Calculated properties

We ran PBEsol on Al4 In2 N1 P5 [Cm] (+0.75% [100] uniaxial strain) and found that its volume is 20 Å³ per atom.
We ran LDA on Cs2HF [R-3m] (-1.2% uniaxial strain along [0001]) and found that its volume is 27 Å³ per atom.
We ran PET-OMAD-S (machine-learned potential) on B1 Sc3 Tl1 [Pm-3m] and found that its volume is 20 Å³ per atom. When it is measured, the volume is 18.47 Å³/atom (diffraction).
When O4 Ti1 W1 [P-6m2] is calculated with PBE+D3(BJ), the volume is 11 Å³ per atom.
We ran PBE on HgCdC2O6 [R-3] and found that its volume is 13 Å³ per atom.
We ran rigid-ion Morse (force field) on SnGeO4 [Pmn21] (+3% uniaxial strain along [100]) and found that its volume is 11 Å³ per atom.
When C7 Si5 [Cm] is calculated with r2SCAN, the volume is 10 Å³ per atom.
When Ca1 O4 Zn3 [I-42m] (+1% [100] uniaxial strain) is calculated with LDA, the volume is 13 Å³ per atom.
When AgInS2 [I4/mcm] is calculated with WC, the volume is 20 Å³ per atom. When AgInS2 (R-3m) is measured, the volume is 19.76 Å³/atom (diffraction).
When Al3PAs2 [Imm2] is calculated with PET-OMat-S (machine-learned potential), the volume is 23 Å³ per atom.
When LiBaP [P-62m] is calculated with PBE, the volume is 27 Å³ per atom.
When Co2 Fe3 Ni1 [Cmmm] (-1.5% [010] uniaxial strain) is calculated with PBE, the volume is 11 Å³ per atom.
When ordered Ga0.5Al0.5N [P4/mmm] is calculated with SCAN, the volume is 9 Å³ per atom.
When ordered Hf0.5Ti0.5Si [P2_1/m] is calculated with PBE, the volume is 16 Å³ per atom.
When PbSnO3 (lead metastannate) [P4mm] is calculated with LDA, the volume is 13 Å³ per atom. In experiments on PbSnO3 (Fd-3m), the volume is 15.39 Å³/atom (diffraction).
When ordered In0.5Ga0.5S [P4/mmm] is calculated with RPBE, the volume is 22 Å³ per atom.
We ran PBE on Cd4SeTe3 [R3m] and found that its volume is 35 Å³ per atom.
When delafossite copper indium oxide (biaxial ε∥ = -2%, (0001) plane) is calculated with revPBE, the volume is 14 Å³ per atom. As measured, unstrained CuInO2 (R-3m) has a volume of 13.60 Å³/atom (diffraction).
We ran PET-OMat-S (machine-learned potential) on SrTiO3 (STO) [Amm2] and found that its volume is 12 Å³ per atom. Experiment gives SrTiO3 (Pm-3m) a volume of 11.91 Å³/atom (diffraction).
We ran optB88-vdW on HfZrSi2O8 [I-4m2] (+3% biaxial strain in the (001) plane) and found that its volume is 11 Å³ per atom.
We ran PBE on C2 Si1 Ta1 [P6_3mc] and found that its volume is 12 Å³ per atom.
We ran PBE on S3 Sr2 Zn1 [Pnma] (biaxial ε∥ = -2.4%, (001) plane) and found that its volume is 23 Å³ per atom.
When Ba2ScNbO6 [Pmm2] is calculated with SevenNet-0 (machine-learned potential), the volume is 15 Å³ per atom.
When InGaN2 [P3m1] (+3% biaxial strain in the (11-20) plane) is calculated with GFN1-xTB (tight binding), the volume is 16 Å³ per atom.
When ordered Sn0.5Ge0.5Se2 [Cmmm] is calculated with MACE-MPA-0 (machine-learned potential), the volume is 26 Å³ per atom.
When B2 ScPt [Pm-3m] is calculated with SCAN, the volume is 17 Å³ per atom. In the lab, ScPt (Pm-3m) shows a volume of 17.45 Å³/atom (diffraction).
When Bi2 Ge1 Se2 Te2 [Imm2] is calculated with r2SCAN, the volume is 32 Å³ per atom.
When Lu1 O3 Y1 [P3m1] (-1% [11-20] uniaxial strain) is calculated with AM05, the volume is 13 Å³ per atom.
We ran PET-MAD-S 1.6 (machine-learned potential) on Ge1 Si2 [Cm] (+2% [100] uniaxial strain) and found that its volume is 21 Å³ per atom.
When AuCuSn2 [Pmma] (-3% uniaxial strain along [010]) is calculated with SevenNet-0 (machine-learned potential), the volume is 21 Å³ per atom.
When Cd1 Nb2 S7 Zn1 [C2] is calculated with PBEsol, the volume is 23 Å³ per atom.
We ran PBE+D4 on LiBaF3 (lithium barium fluoride) [Pm-3m] and found that its volume is 13 Å³ per atom.